DFT (PBEsol) predicts that IrMoO$_5$ [#38] has a formation enthalpy of -1.4 eV per atom.
PET-OMAD-S (machine-learned potential) predicts that GaSbTe3 [Cc] has a formation enthalpy of -0.1 eV per atom.
MACE-MPA-0 (machine-learned potential) predicts that Ta2O5 [I4/mmm] (remark: doubtful) has a structural energy difference relative to the Pmmn form of 124.2 meV per atom.
DFT (PBEsol) predicts that NaNbS2 [P63/mmc] (+3% biaxial strain in the (10-10) plane, other dimensions held) has a hole effective mass m$_h$* harmonically averaged over directions of 0.655 m₀, an energy relative to the unstrained structure of 17.63 meV per atom and an avg. in-plane stress (+ = tension) of 4.946 GPa.
PET-OMAD-S (machine-learned potential) predicts that silica [#9] ([100] axis strained uniaxially by -1.5%) has an energy relative to the unstrained structure of 0.586 meV per atom and an applied uniaxial stress (σ > 0 for tension) of -0.567 GPa.
MACE-MPA-0 (machine-learned potential) gives alpha-Sr$_2$CrO$_4$ [#139] a volume per atom of 14 Å³/atom. When Sr2CrO4 (Pna21) is measured, the volume is 14.80 Å³/atom (diffraction).
DFT (LDA) gives YIn$_2$GaN$_4$ [#25] (remark: doubtful) a DOS near E$_F$ (about ±0.2 eV) of 0.085 states/eV per atom.
PBE+rVV10L gives tetrataenite (NiFe) a DOS near E$_F$ (about ±0.2 eV) of 0.627 states/eV per atom, a mean carrier speed at the Fermi energy of 4.695 10⁵ m/s, a spin polarisation in the vicinity of the Fermi level of -43.56 %, a maximum atom-resolved spin moment of 2.635 Bohr magnetons, a direction-averaged ω$_p$ of 6.380 eV and a free-carrier plasma energy in the ab plane of 6.455 eV. In the lab, NiFe (alloy, Fm-3m) shows an ordered moment of 2.6 μB (for Fe, neutron diffuse scattering).